- K2B2ZrO6 (space group R-3m): B3PW91 volume per atom 13.2 Å³ per atom; vs experiment: volume 12.83 Å³/atom (diffraction)
- PdB3 (space group P-6m2): PET-OMat-S (machine-learned potential) volume per atom 8.7 Å³ per atom
- LaRhAl5 (space group P4/mmm): DFT-PBEsol volume per atom 19.0 Å³ per atom
- TiZrTe4 (space group P2/m): DFT (LDA) volume per atom 27.0 Å³ per atom
- GaInAl2NSb3 (space group Amm2): DFT-r2SCAN volume per atom 27.5 Å³ per atom
- Au3Li2NaC6 (space group R32): DFT (LDA) volume per atom 15.7 Å³ per atom
- chalcopyrite cadmium silicon arsenide: r²SCAN+rVV10 volume per atom 23.7 Å³ per atom
- Li2O (space group Pnma), +1.2% biaxial strain in the (001) plane: r²SCAN+D3(BJ)-ATM volume per atom 7.5 Å³ per atom; vs experiment: unstrained Li2O (Fm-3m): volume 8.18 Å³/atom (diffraction)